At the GGA-PBEsol level, $\mathrm{V_{N}}^{0}$ (site 1 of 4) in alpha-Si$_{3}$N$_{4}$ (28 atoms per supercell) shows a computed largest gap near E$_{F}$ of 1.510 eV and a computed occupied-unoccupied gap of 0.319 eV. In experiments on undoped Si3N4 (P31c), the optical gap is 5.6 eV (powder, diffuse reflectance edge).
According to LDA, $\mathrm{V_{O}}^{0}$ in 2H-AuAlO$_{2}$ (P6$_{3}$/mmc) (32 atoms per supercell) has a computed largest gap near E$_{F}$ of 1.182 eV and a computed occupied-unoccupied gap of 1.182 eV.
According to HSE06@PBE, Cd2ZnTe3 (P3m1) has a computed largest gap near E$_{F}$ of 1.282 eV and a computed occupied-unoccupied gap of 1.282 eV.
According to GFN1-xTB (tight binding), $\mathrm{B_{Si}}$ (site 6 of 9) in monoclinic GeSi$_{9}$ (Cm) (5.56% B substitution) has a computed largest gap near E$_{F}$ of 0.382 eV and a computed occupied-unoccupied gap of 0.000 eV.
According to r²SCAN, $\mathrm{V_{Al}}^{0}$ (site 2 of 2) in rhombohedral ScAl$_{2}$InO$_{6}$ (R3) (40 atoms per supercell) has a computed largest gap near E$_{F}$ of 3.331 eV and a computed occupied-unoccupied gap of 0.141 eV.
According to r²SCAN, $\mathrm{V_{Sb}}^{0}$ (6-fold site) in monoclinic Ge$_{3}$Sb$_{2}$Se$_{3}$Te$_{3}$ (Cm) (33 atoms per supercell) has a computed largest gap near E$_{F}$ of 0.365 eV and a computed occupied-unoccupied gap of 0.000 eV.
At the GGA-PBE level, $\mathrm{V_{Zr}}^{0}$ in tetragonal ZrTiO$_{4}$ (I$\bar{4}$m2) (30-atom supercell at -1% (001) epitaxial strain) shows a computed largest gap near E$_{F}$ of 2.257 eV and a computed occupied-unoccupied gap of 0.000 eV. As measured, undoped ZrTiO4 (alloy, Pbcn) has a band gap of 3.65 eV (diffuse reflectance at room temperature).
At the r²SCAN level, P substituting for Si (3-fold site) in SiC (C2/m) (1 in 36) shows a computed largest gap near E$_{F}$ of 0.432 eV and a computed occupied-unoccupied gap of 0.000 eV. As measured, undoped SiC (phase not stated) has a band gap of 3.26 eV.
At the AM05 level, WO3 (Pm-3m) shows a computed largest gap near E$_{F}$ of 0.546 eV and a computed occupied-unoccupied gap of 0.546 eV. In experiments on WO3 (γ, monoclinic I), the band gap is 2.6 eV (298 K).
At the r2SCAN0 level, tetragonal K$_{3}$NbO$_{8}$ (I$\bar{4}$2m) shows a computed largest gap near E$_{F}$ of 5.730 eV and a computed occupied-unoccupied gap of 5.730 eV.
At the r²SCAN level, $\mathrm{V_{Se}}^{0}$ in trigonal HfSSe (P$\bar{3}$m1) (24 atoms per supercell) (remark: doubtful: the moment doesn't fit the electron count, so bands are partly filled on this k-mesh) shows a computed largest gap near E$_{F}$ of 0.435 eV and a computed occupied-unoccupied gap of 0.000 eV.
At the GGA-PBEsol level, $\mathrm{S_{O}}$ (3-fold site) in orthorhombic ZrO$_{2}$ (Pca2$_{1}$) (1 out of 16) shows a computed largest gap near E$_{F}$ of 2.886 eV and a computed occupied-unoccupied gap of 2.886 eV. Experiment gives undoped ZrO2 (phase not stated) a band gap of 5.8 eV.
At the PBE+D3(BJ) level, $\mathrm{Ga_{In}}^{0}$ in hexagonal InGaS$_{2}$ (P6$_{3}$mc) (32-atom supercell at +1.5% (0001) epitaxial strain) shows a computed largest gap near E$_{F}$ of 0.737 eV and a computed occupied-unoccupied gap of 0.737 eV.
At the r²SCAN level, orthorhombic TaSbO$_{5}$ (Amm2) shows a computed largest gap near E$_{F}$ of 1.533 eV and a computed occupied-unoccupied gap of 1.533 eV.
According to GGA-PBEsol, cubic Sr$_{2}$TiMnO$_{6}$ (Fm$\bar{3}$m) (remark: not the ground state) has a computed largest gap near E$_{F}$ of 0.803 eV and a computed occupied-unoccupied gap of 0.803 eV.
At the GGA-PBEsol level, $\mathrm{Al_{Sn}}$ (site 1 of 2) in orthorhombic Sn$_{2}$GeSiO$_{8}$ (Imm2) (1 out of 8) shows a computed largest gap near E$_{F}$ of 1.898 eV and a computed occupied-unoccupied gap of 0.000 eV.